Simulation summary

1. SrLa$_{2}$O$_{4}$ [Fd$\bar{3}$m, no. 227]: r²SCAN bulk modulus 95 GPa
2. Ba3SeO6 [C2/m], (111) surface: DD-RSH-CAM, as a correction to r²SCAN (remark: about 1.6 eV less on a face of like energy) ionisation energy by DD-RSH-CAM at the most stable face 7.12 eV, electron affinity by DD-RSH-CAM 0.84 eV
3. chalcopyrite MgGeSb$_{2}$: r²SCAN volume 31.4 Å³ per atom
4. nickel titanium [P$\bar{3}$, no. 147]: r²SCAN density 6.64 g/cm³, energy above competing phases 34 meV/atom, states at Fermi level 0.70 per eV per atom [measured: TiNi (austenite, Pm-3m): density = 6.45 g/cm³ (typical value for wire)]
5. Hf$_{3}$ZrC$_{2}$ [R$\bar{3}$m, no. 166], dilute F impurity: r²SCAN heat of solution of F on C's site -3.00 eV, heat of solution of F on C's site at saturation 2.07 eV, change of volume by one atom of F on C's site -1.2 Å³
6. Cu$_{2}$ZnSiTe$_{2}$S$_{2}$ [Fmm2, no. 42]: HSE calculated band gap 0.96 eV
7. ZnNi$_{4}$O$_{5}$ [C2/m, no. 12]: r²SCAN+U density 6.81 g/cm³, energy above competing phases 25 meV/atom
8. thallium tetracyanoborate [I4$_{1}$/a, no. 88]: r²SCAN depth of the self-trapped hole's level 2.82 eV, hole self-trapping energy 1.28 eV
9. BiSc$_{3}$S$_{6}$ [P2$_{1}$/m, no. 11]: r²SCAN+rVV10 energy of formation -1.74 eV per atom
10. matlockite-type bismuth chloride oxide: r²SCAN+rVV10 net moment 0.00 μB per atom
11. Cu16Cd7CrO32 [I-4]: r²SCAN+U (remark: the magnetic order is undecided) net moment 0.07 μB per atom
12. Sc2AgS [Cmcm], (101) surface: r²SCAN work function 3.36 eV
13. HoBiS$_{3}$ [Pnma, no. 62]: r²SCAN+rVV10 bulk modulus 52 GPa
14. (110) SrPbGeO$_{4}$ surface [P2$_{1}$2$_{1}$2$_{1}$, no. 19]: r²SCAN (remark: perhaps lowered by a distortion) surface energy 0.77 J/m²
15. (111) CaF2-type nickel disilicide surface: r²SCAN adsorption energy of whole H2O in r2SCAN -0.26 eV
16. IrVSb4C6O6F26 [P1]: r²SCAN+rVV10 bulk modulus 12 GPa
17. Dy6IrO12 [R-3]: r²SCAN+rVV10 (remark: 4f moments left out; the magnetic order is undecided) largest atomic moment 1.23 μB, magnetisation 0.14 T, lead of parallel spins over the best other order -3 meV per magnetic atom
18. B20 NiSi [P213]: RPA on RPBE's orbitals, for r²SCAN's lowest face surface energy by the RPA 1.00 J/m²
19. C$_{2}$H$_{4}$N$_{4}$ [Cc, no. 9]: r²SCAN volume 10.3 Å³ per atom [measured: volume = 10.35 Å³/atom (296 K, diffraction)]
20. SrNi4As2 [P42/mnm]: r²SCAN energy of formation -0.44 eV per atom
21. AlSb$_{15}$Br$_{48}$ [Cm, no. 8]: HSE06+D3 calculated band gap 3.24 eV
22. Na$_{2}$PdF$_{5}$ [C2/m, no. 12]: r²SCAN+rVV10 density 3.56 g/cm³, energy above competing phases 15 meV/atom, cohesive energy 3.68 eV/atom
23. sphene (calcium titanium silicate) [C2/c, no. 15]: r²SCAN volume 11.5 Å³ per atom [measured: volume = 12.44 Å³/atom (diffraction)]
24. ScInN$_{2}$ [Pmc2$_{1}$, no. 26]: HSE volume 14.8 Å³ per atom